DFT results

We ran rigid-ion Morse (force field) on ordered Sn₀.₅Ge₀.₅O₂ [#65] (ε = +1.6% along [100], all other strain components zero) and found that its energy difference ΔE with respect to the unstrained lattice is 3.880 meV/atom and its σ_uniaxial (tensile > 0) is 7.141 GPa.
When Cr2MoN3 [P-3m1] is calculated with SevenNet-0 (machine-learned potential) (remark: without LO-TO splitting), the ω_max(Γ) is 657 cm-1.
We ran HSE06@PBE on Al2PAs [P-4m2] and found that its calculated bandgap energy is 1.91 eV.
We ran DFT-PBE on Pd2AuIn [Fm-3m] (at 5 GPa) and found that its DOS near EF (about ±0.2 eV) is 0.358 states/eV per atom and its average band velocity magnitude at EF is 9.452 10⁵ m/s.
We ran vdW-DF-C09 on AlGaHfMoO₈ [#8] ((010) biaxial strain, ε = -2.4%) (remark: doubtful) and found that its electron band mass is 1.48 mₑ.
We ran SCAN on LiFeS₂O₈ [#12] (at p = 4 GPa) and found that its net magnetization is 0.42 μB/atom.
When ordered Ga₀.₂₅Sc₀.₇₅N [#25] (at p = 4 GPa) is calculated with DFT-PBE, the maximum first-shell Sc–neighbour separation r_max is 2.243 angstrom and the dilatation ΔV/V is -2.363 %.
When TaMo₃S₈ [#44] is calculated with GFN1-xTB (tight binding) (remark: doubtful: it relaxed to a cell whose proportions differ from the given one's by over 8%), the compression modulus is 56 GPa.
When AgAlTe2 [Pm] (+3% uniaxial strain along [100]) is calculated with PET-OMat-S (machine-learned potential), the energy difference ΔE with respect to the unstrained lattice is 2.128 meV/atom and the σ_uniaxial (tensile > 0) is 0.845 GPa.
When HfZrW2Mo2 [Imm2] is calculated with DFT-PBEsol, the lattice constant a is 5.305 angstrom, the b lattice parameter is 5.359 angstrom, the cell parameter along the c axis is 7.538 angstrom, the theoretical density is 12.85 g/cm3 and the average distance from each atom to its closest neighbor is 2.812 angstrom.
We ran PET-OMat-S (machine-learned potential) on ordered Sn₀.₅Si₀.₅C [#186] (remark: without LO-TO splitting) and found that its ω_max(Γ) is 859 cm-1.
Experimentally, NiPS3 (C2/m) has an ordered moment of 1.05 μB (for Ni, by neutron diffraction). When nickel hexathiohypodiphosphate [#12] is calculated with r2SCAN+rVV10, the directional harmonic mean hole mass ⟨1/mh*⟩⁻¹ is 1.005 mₑ and the largest on-site spin moment is 1.356 Bohr magnetons.
We ran PBE+U on ordered Ge₀.₅Si₀.₅O₂ [#5] and found that its electron band mass is 0.78 mₑ.
We ran DFT (LDA) on aluminum monophosphide [#194] and found that its lowest optical phonon frequency at Γ (imaginary shown as negative) is -134.2 cm-1.
We ran PET-OMat-S (machine-learned potential) on Ag₅CuSn₆ [#164] (remark: without LO-TO splitting) and found that its ω_max(Γ) is 181 cm-1.
We ran AM05 on a sheet of VOCl and found that its net magnetization is 0.67 μB/atom.
When PtNi₃Ge₄ [#6] ((100) biaxial strain, ε = -0.5%) is calculated with DFT-PBEsol, the DOS near EF (about ±0.2 eV) is 0.348 states/eV per atom.
When NbZr₂MoB₈ [#47] is calculated with DFT-PBEsol, the calculated bandgap energy is 0.00 eV.
When ZrTa2TiSi4 [Pmm2] is calculated with DFT-PBE (remark: doubtful: it includes the strain energy of another functional's geometry), the E_f is -0.35 eV per atom.
Measurements on unstrained LaCo5 (CaCu5 type, P6/mmm) find a saturation moment per atom of 1.18 μB (4.2 K). We ran DFT-PBEsol on CaCu5-type LaCo₅ (uniaxial strain ε = -1% along [1-100]) and found that its net magnetization is 1.12 μB/atom.
When ordered Mg₀.₅Zn₀.₅O [#123] (uniaxial strain ε = +2% along [100]) is calculated with DFT (LDA), the electron band mass is 0.25 mₑ.
Experimentally, SiC (α, P63mc) has a hole mass of 1 m_e (weighted average). We ran DFT (LDA) on 8H-carborundum [#186] and found that its directional harmonic mean hole mass ⟨1/mh*⟩⁻¹ is 0.654 mₑ.
When Hf2SiN4 [Fd-3m] (+2% biaxial strain in the (111) plane) is calculated with PET-MAD-S 1.6 (machine-learned potential), the V/N is 11.7 Å³ per atom.
When LiSrGaP₂ [#119] is calculated with HSE06@PBE, the calculated lowest direct band-gap energy E_dir is 1.571 eV.
We ran PBE+D3 on Hg4SeTe3 [P-43m] (-3.6% uniaxial strain along [111], other dimensions held) and found that its energy difference ΔE with respect to the unstrained lattice is 4.671 meV/atom and its σ_uniaxial (tensile > 0) is -1.272 GPa.
We ran Stillinger-Weber (force field) on zinc-blende ZnS [#216] (uniaxial strain ε = +1.6% along [111]) and found that its energy difference ΔE with respect to the unstrained lattice is 0.987 meV/atom and its σ_uniaxial (tensile > 0) is 0.834 GPa.
When AgSe [#66] is calculated with SCAN (remark: doubtful: it includes the strain energy of another functional's geometry), the E_f is -0.02 eV per atom.
We ran PET-OMat-S (machine-learned potential) on WMn [#123] and found that its c44 is 97.31 GPa and its Voigt-Reuss-Hill Poisson ratio ν_VRH is 0.412.
We ran DFT-PBEsol on NiPdSi [#216] (at the lattice parameters of PtPdSi) and found that its lowest optical phonon frequency at Γ (imaginary shown as negative) is 161.7 cm-1.
When ordered Ga₀.₈Al₀.₂As [#8] (uniaxial strain ε = -2% along [010]) is calculated with DFT-PBE, the electron band mass is 0.03 mₑ.
When Li4AuInSn2 [R-3m] is calculated with revPBE (remark: doubtful: it includes the strain energy of another functional's geometry), the E_f is -0.36 eV per atom.
We ran DFT-PBE on KBiTe2 [R-3m] (remark: doubtful) and found that its mean electronic dielectric constant ε∞ is 11.40 and its polarization-averaged long-wavelength refractive index is 3.377.